When Cd4As2I3 (space group Pa-3, No. 205) is calculated with r²SCAN, the calculated E_gap is 1.8 eV.
When MgZn2-type Os2Sc is calculated with B3LYP, the V/N is 17 Å^3/atom.
We ran r2SCAN+D4 on B1 TaC and found that its isotropic shear modulus is 235 GPa, its orientation-averaged Young's modulus is 574 GPa, its ν (polycrystalline) is 0.222, its C11 is 764 GPa, its C12 is 134 GPa and its C13 is 134 GPa. Experimentally, TaC (Fm-3m) has a shear modulus of 221 GPa, a Young's modulus of 560 GPa, a Poisson's ratio of 0.24 (298 K), a C11 of 595 GPa (B1, single crystal, ultrasonics) and a C12 of 150 GPa (B1, single crystal, neutron data).
When neighborite (MgNaF3) is calculated with rev-vdW-DF2, the bulk modulus B0 is 71 GPa. Experimentally, it has a bulk modulus of 75.7 GPa (orthorhombic perovskite, 298 K, adiabatic, isotropic average).
We ran revPBE+D3 on wurtzite CdSe and found that its C33 is 78.5 GPa, its C44 is 10.0 GPa and its C66 is 10.5 GPa. When CdSe (P63mc) is measured, the C33 is 84.3 GPa (hexagonal, single crystal, 298 K), the C44 is 13.17 GPa (hexagonal, single crystal, constant electric field) and the C66 is 14.5 GPa (300 K).
We ran rev-vdW-DF2 on Ni3Si (space group Pm-3m) and found that its net spin moment is 0.0 μB/atom.
We ran optB86b-vdW on Hg2Pt (space group P4/mmm, No. 123) and found that its V/N is 22 Å^3/atom. In the lab, it shows a volume of 21.33 Å³/atom (diffraction).
We ran HSEsol on BiCu3O8Se2Cl francisite and found that its formation energy is -0.9 eV/atom.
When tetragonal GaAgS2 is calculated with HSE06+D3 (remark: the highest polar mode's), the Γ-point TO mode frequency is 383 cm-1.
When Eu3Fe5O12 (space group Ia-3d) is calculated with PBE0, the bulk modulus B0 is 161 GPa. Experimentally, Eu3Fe5O12 (Ia-3d) has a bulk modulus of 155 GPa (garnet, single crystal, 298 K, from single-crystal stiffnesses).
We ran PBEsol on zinc-blende AlP and found that its lattice constant a is 5.471 Å. In the lab, AlP (F-43m) shows a = 5.46 Å (300 K).
We ran rev-vdW-DF2 on cubic ZrBaO3 (space group Pm-3m, No. 221) and found that its lattice constant a is 4.205 Å. In experiments on ZrBaO3 (Pm-3m), a = 4.195 Å (cubic perovskite, powder, XRD Rietveld refinement).
We ran revPBE+D3 on Ga3Sc5 (space group P63/mcm, No. 193) and found that its lattice constant a is 7.991 Å and its lattice constant c is 5.786 Å. Experimentally, it has a = 8.067, c = 6.036 Å (Si3Mn5 type).
We ran MS2 on ordered GaSn0.5Ge0.5S3 (space group Fdd2, No. 43) and found that its formation energy is -0.6 eV/atom.
We ran LAK on CuCs2Cl4 (space group Pnma, No. 62) and found that its formation energy is -1.8 eV/atom.
When triclinic MoZnO4 is calculated with PBE (remark: of the electrons alone, at long wavelengths), the refractive index is 1.90 and the birefringence is 0.0888.
We ran PBEsol on AlB2-type NbB2 and found that its lattice constant a is 3.097 Å. In experiments on it, a = 3.09, c = 3.3 Å (hexagonal).
When SiP2O7 (space group Pa-3) is calculated with revPBE+D3 (remark: the highest polar mode's), the Γ-point TO mode frequency is 1181 cm-1.
We ran HSE06+D3 on KCN (space group Pmmn, No. 59) and found that its calculated E_gap is 6.8 eV.
When USi3 (space group Pm-3m, No. 221) is calculated with rev-vdW-DF2, the formation energy is -0.4 eV/atom. In experiments on it, the formation enthalpy is -31.6 kcal/mol (298 K).
We ran HSE06 on C15 Al2Sc and found that its V/N is 18 Å^3/atom.
When AgZr2 (space group I4/mmm, No. 139) is calculated with BLYP, the formation energy is -0.1 eV/atom.
We ran AM05 on RbBO2 (space group R-3c, No. 167) and found that its V/N is 17 Å^3/atom. As measured, RbBO2 (R-3c) has a volume of 16.12 Å³/atom (293 K, diffraction).
We ran vdW-DF2 on NaTl-type InLi and found that its formation energy is -0.2 eV/atom.
When MoCdTeO6 (space group P-421m, No. 113) is calculated with revPBE+D3 (remark: D3 may have made this false), the lattice constant a is 5.298 Å and the lattice constant c is 9.087 Å. Measurements on it find a = 5.284 Å (tetragonal).
When natalyite (VNaSi2O6) is calculated with HSE06+D3, the V/N is 10 Å^3/atom. As measured, it has a volume of 10.70 Å³/atom (diffraction).
We ran revPBE on Nowotny chimney-ladder Mn15Si26 and found that its lattice constant a is 5.513 Å and its lattice constant c is 65.280 Å. In the lab, it shows a = 5.531, c = 65.311 Å (diffraction).
We ran HSE06 on InBiBa2S5 (space group Cmc21, No. 36) (using the r2SCAN-rVV10 relaxed structure) and found that its calculated E_gap is 2.3 eV. Experiment gives it a band gap of 1.55 eV.
We ran vdW-DF-cx on La3Se4 (space group I-43d) and found that its formation energy is -2.1 eV/atom. In the lab, it shows a formation enthalpy of -1340 kJ/mol (298 K).
When Ti3SiC2 (space group P63/mmc, No. 194) is calculated with SCAN, the V/N is 12 Å^3/atom. Experiment gives Ti3SiC2 (P63/mmc) a volume of 11.96 Å³/atom (diffraction).
We ran BLYP on Lu (space group P63/mmc) and found that its V/N is 30 Å^3/atom. Measurements on it find a volume of 29.69 Å³/atom (diffraction).
We ran B3LYP on Cd12Ge17B8O58 (space group P-4, No. 81) and found that its calculated E_gap is 4.0 eV. Experiment gives Cd12Ge17B8O58 (phase not stated) a band gap of 4.27 eV (powder).